{"formula": "MnCuZn6", "sg": "P4/mmm", "case": "+2% biaxial strain in the (001) plane, other dimensions held", "xc": "HSE06 hybrid DFT", "calculated E_g [eV]": 0.00}
{"formula": "monoclinic copper germanium sulphide", "case": "under uniaxial strain of -0.8% in the [001] direction", "xc": "PET-MAD-S 1.6 (machine-learned potential)", "remark": "without LO-TO splitting", "highest-frequency Γ mode without LO–TO splitting [cm-1]": 388}
{"formula": "InAlSe2Te", "sg": "Cm", "case": "-1.6% biaxial strain in the (001) plane", "xc": "rVV10", "cell volume per atom [Å³/atom]": 26.6}
{"formula": "Al6NP5", "sg": "Pmm2", "xc": "DFT-LDA", "conduction-band effective mass [m_0]": 0.23}
{"formula": "MgAl2GeN4", "sg": "I-42m", "case": "(100) in-plane biaxial strain of -1.5%", "xc": "AM05", "cell volume per atom [Å³/atom]": 11.0}
{"formula": "β-disodium disulfide", "case": "(0001) in-plane biaxial strain of +1%", "expt.": "unstrained NaS (R-3m): volume 26.23 Å³/atom (diffraction)", "xc": "DFT-LDA", "cell volume per atom [Å³/atom]": 20.7}
{"formula": "WPt5", "sg": "P-62m", "case": "at a pressure of 3 GPa", "xc": "OFR2", "average DOS within approximately ±0.2 eV of the Fermi level [states/eV per atom]": 1.065}
{"formula": "ScPtGa", "sg": "P-6m2", "xc": "mBEEF", "calculated E_g [eV]": 0.00}
{"formula": "Hf2CoP", "sg": "Amm2", "xc": "SevenNet-0 (machine-learned potential)", "Hill-averaged shear modulus G_H [GPa]": 34.28, "E_VRH [GPa]": 95.84, "ν_H": 0.398, "v_L (polycrystal) [km s⁻¹]": 4.205, "transverse acoustic velocity v_T in polycrystalline form [km s⁻¹]": 1.731, "Debye temperature derived from elastic moduli [K]": 230.4}
{"formula": "KAgZn3S4", "sg": "Cm", "xc": "SevenNet-0 (machine-learned potential)", "Debye temperature derived from elastic moduli [K]": 221.7}
{"formula": "Ti2NSb", "sg": "R3m", "xc": "MACE-MPA-0 (machine-learned potential)", "cell volume per atom [Å³/atom]": 14.3}
{"formula": "Na4H2O2BrCl", "sg": "Pm", "xc": "r2SCAN+D3(BJ)", "E_form [eV/atom]": -1.71}
{"formula": "TiPt4Al3", "sg": "I4/mmm", "xc": "N12", "bulk modulus B_0 [GPa]": 196}
{"formula": "ZnSc2GeN4", "sg": "Pm", "xc": "r2SCAN meta-GGA", "ε(0)": 13.1}
{"formula": "YScZr", "sg": "P3m1", "xc": "DFT (PBEsol)", "cell volume per atom [Å³/atom]": 25.1}
{"formula": "La2Y4SnSiC2", "sg": "I4/mmm", "xc": "r2SCAN meta-GGA", "cell volume per atom [Å³/atom]": 24.6}